| formula | space group | system | method | remark | result | experiment |
|---|---|---|---|---|---|---|
| zinc-blende BePo | F-43m | - | r²SCAN, quasi-harmonic to first order | - | r²SCAN orientation-averaged coefficient of linear thermal expansion at 300 K 9.2 ppm/K; mean linear CTE (300–1000 K, r2SCAN) 10.7 ppm/K; Grüneisen γ (300 K, r²SCAN) 0.98; constant-volume thermal pressure coefficient at 300 K from the r2SCAN functional 1.36 MPa/K | - |
| triclinic calcium bismuth vanadium oxide (CaBi6V4O20) | #2 | - | HSE06 | - | theoretical min. direct gap 4.23 eV; calculated density 6.44 g/cm^3; ΔE vs. competing phases -13 meV atom⁻¹ | - |
| orthorhombic yttrium chromium nitride (YCrN2) | #62 | - | r2SCAN | - | calculated density 6.09 g/cm^3; ΔE vs. competing phases 95 meV atom⁻¹; crystal binding energy relative to isolated atoms 5.61 eV/atom; DOS at the Fermi level 0.24 per eV per atom | - |
| trigonal lithium hexafluorostannate | #162 | - | HSE06 | - | theoretical min. direct gap 7.85 eV | - |
| Ho5Al2Bi2 | Cmce | - | r²SCAN+rVV10 | - | V/N 27.2 A^3/atom | - |
| monoclinic barium magnesium fluoride | #15 | - | derived from diffusion Monte Carlo on cohesion (with LDA's fixed nodes) and from the RPA on formation and cohesion (on r²SCAN's orbitals) | - | RPA underestimate of E_coh 0.16 eV/atom | - |
| tetragonal Mn-Fe compound Mn2Fe | #139 | (110) facet | r2SCAN | - | surface energy γ 1.83 J m⁻² | - |
| tetragonal Cu2GaBS4 | #82 | - | HSE06 with spin-orbit coupling | - | difference between the direct and fundamental band gaps (HSE06+SOC) 0.00 eV; decrease in the HSE06 bandgap on including SOC 0.00 eV | - |
| hexagonal Fe-Rh compound Fe3Rh | #187 | - | r2SCAN | - | magnetic moment 0.00 μB/atom | Fe0.75Rh0.25 (alloy): saturation moment per atom = 2.39 μB (0 K) |
| α-Ga4GeO8 | #12 | - | r2SCAN | - | theoretical band-gap energy 3.06 eV | - |
| CrVO4-type vanadium(III) phosphate | #63 | - | r2SCAN | - | V/N 10.7 A^3/atom | volume = 10.65 Å³/atom (diffraction) |
| MgAl2S4 | I-4 | - | r2SCAN | - | bulk modulus B0 45 GPa | - |
| bayerite Al(OH)3 | P21/c | - | r²SCAN+rVV10 | - | V/N 7.1 A^3/atom | - |
| monoclinic nickel pyrovanadate | #14 | - | the RPA on the spins' coupling (on r²SCAN+U's orbitals) | too small to rank the orders | energy of antiparallel relative to parallel spins in the random phase approximation -3 meV per magnetic atom | - |
| V2RuB2 | Cmmm | (041) surface | r2SCAN | - | work function φ 4.80 eV | - |
| V3Cr2 | I4/mmm | - | r2SCAN | - | ΔEf 0.02 eV/atom | - |
| monoclinic Sr3B2S6 | #15 | (112) facet | r2SCAN | - | surface energy γ 0.41 J m⁻² | - |
| hexagonal Er-Tc-Os compound Er2Tc3Os | #194 | - | r2SCAN | - | modulus of rigidity (G) 35 GPa; Young's modulus E 100 GPa | - |
| trigonal barium magnesium antimonide (BaMg2Sb2) | #164 | - | r²SCAN+rVV10 | - | magnetic moment 0.00 μB/atom | - |
| monoclinic silver bismuth niobium oxide (AgBi5Nb4O18) | #8 | - | r²SCAN+rVV10 | - | V/N 13.3 A^3/atom | - |
| InSbSe | Pnma | - | r²SCAN+rVV10 | - | modulus of rigidity (G) 10 GPa; Young's modulus E 26 GPa | - |
| ilmenite-type CoMnO3 | - | - | r2SCAN | - | ΔEf -1.74 eV/atom | - |
| orthorhombic potassium vanadium oxide (K2VO3) | #63 | - | r²SCAN+U | - | V/N 15.4 A^3/atom | - |
| calcium metagermanate wollastonite | #2 | - | G0W0 from r²SCAN, before the exciton | - | theoretical G0W0 band gap without excitonic effects 6.60 eV | - |
| orthorhombic CuGaSeS | #24 | - | r2SCAN | - | bulk modulus B0 77 GPa | - |
| rhombohedral barium ruthenium rhodium silicide (BaRu6Rh6Si6) | #166 | spin-paired calculation | r2SCAN | - | V/N 15.4 A^3/atom | - |
| tetragonal Fe-Al compound Fe5Al6 | #139 | double counting: fixed, kelvin: 600 | r²SCAN+DMFT at 600 K with a fixed double counting | - | magnetic-ion contribution to the states at the poorer edge of the DMFT gap (0 if there is no gap or a wide band sets it) 0.00 % | - |
| Mo3Mn3C | Fd-3m | u: 6.4, double counting: fixed, bands: r2scan, kelvin: 600 | r²SCAN+DMFT at 600 K with U = 6.4 eV and a fixed double counting | - | magnetic-ion contribution to the states at the poorer edge of the DMFT gap (0 if there is no gap or a wide band sets it) 0.00 % | - |
| tetragonal copper gold vanadium telluride (CuAu2VTe4) | #111 | - | r²SCAN+rVV10 | - | theoretical band-gap energy 0.45 eV | - |
| monoclinic gadolinium mercury oxide (Gd2HgO4) | #12 | - | HSE06 | the magnetic order is undecided | magnetic moment 0.00 μB/atom | - |
| orthorhombic calcium magnesium silicide | #62 | - | r2SCAN | - | calculated density 2.24 g/cm^3; ΔE vs. competing phases -80 meV atom⁻¹; crystal binding energy relative to isolated atoms 3.32 eV/atom | - |
| orthorhombic calcium iridium germanide (Ca2Ir2Ge) | #71 | - | r2SCAN | - | bulk modulus B0 106 GPa | - |